elpasolite Cs2NaLaCl6 (Fm-3m): calculated and measured properties

### Lattice constant a
| source | value | notes |
|---|---|---|
| PBE | 11.15 Å | calculated |
| PBEsol | 10.91 Å | calculated |
| r²SCAN | 10.98 Å | calculated |
| lab | 10.992 Å | X-ray powder diffraction |
| lab | 10.992 Å | elpasolite (cubic K2NaAlF6 type), powder X-ray diffraction |

### Formation energy
| source | value | notes |
|---|---|---|
| SevenNet-l3i5+D3(BJ) (machine-learned potential) | -2.309 eV/atom | calculated |
| r2SCAN+rVV10 | -2.529 eV/atom | calculated |
| r2SCAN0 | -2.524 eV/atom | calculated |
| PBEsol+D3(BJ) | -2.447 eV/atom | calculated |
| PBE | -2.209 eV/atom | calculated |
| PBEsol | -2.186 eV/atom | calculated |
| RPBE | -2.412 eV/atom | calculated |
| r²SCAN | -2.47 eV/atom | calculated |
| PET-OMAD-S (machine-learned potential) | -2.016 eV/atom | calculated |
| HSE06 | -2.319 eV/atom | calculated |
| PET-MAD-S 1.6 (machine-learned potential) | -2.489 eV/atom | calculated |
| lab | -2391 kJ/mol, or -2.478 eV/atom | formation enthalpy, ideal cryolite (elpasolite), cubic, single crystal, 298 K, solution calorimetry with thermochemical cycle |